Simulation summary

compound; space group; case; functional; result; experiment
orthorhombic C6H5I2N; P212121; (010) in-plane biaxial strain of +1%; r2SCAN+D3(BJ); volume 14.5 Å³ per atom; unstrained C6H5I2N (P212121): volume = 14.58 Å³/atom (200 K, diffraction)
parawollastonite-type cadmium metasilicate; -; -1% strain applied along the [010] axis; r2SCAN meta-GGA; mean electron mass 0.39 electron masses; -
CsRhS2; R3m; -; DFT (PBEsol); elastic Debye temperature 302.6 K; -
monoclinic AlGaBSb3; Cm; -; DFT (PBEsol); energy of formation 0.13 eV per atom; -
BaSiN2O8; C2/m; -; BEEF-vdW; mean electron mass 0.79 electron masses; -
V3Ru3Ga2; R3m; -; HSEsol; volume 12.9 Å³ per atom; -
hexagonal Ni3PtSi2; P-6m2; pressurized to 4.5 GPa; SCAN; volume 11.4 Å³ per atom; -
monoclinic C10H10Br6IN2P; C2/m; -; HSE06+D3; volume 16.6 Å³ per atom; -
Pb2CdSn3S6; C2/m; -1% uniaxial strain along [100]; DFT (PBEsol); volume 23.8 Å³ per atom; -
trigonal NiZn2Li3Na3O6; P31m; -; LDA+U; net moment 0.13 μB per atom; -
tetragonal SnMg2SiN4; I-42m; pressurized to 3 GPa; r2SCAN meta-GGA; theoretical smallest direct gap 2.495 eV; -
Fe2PtNi4; Imm2; -; HSE06 hybrid DFT; net moment 1.43 μB per atom; -
monoclinic Ni3Mn5Fe2; C2/m; at the lattice parameters of Fe2Pt5Ni3; r2SCAN meta-GGA; theoretical band gap 0.00 eV; -
rhombohedral FeCsF6; R-3m; -; DFT (PBEsol); "elastic constant C33 34.02 GPa; elastic constant C44 2.87 GPa; largest spin moment on one atom 2.302 μB; longitudinal speed of sound in a polycrystal 2.513 km/s; transverse speed of sound in a polycrystal 1.271 km/s; elastic Debye temperature 165.0 K"; -
monoclinic ZrBaGeO5; C2/c; -; rigid-ion Morse (force field); volume 15.2 Å³ per atom; -
monoclinic TiZn2Ag4GeSe8; C2; -; HSE06 hybrid DFT; theoretical smallest direct gap 1.872 eV; -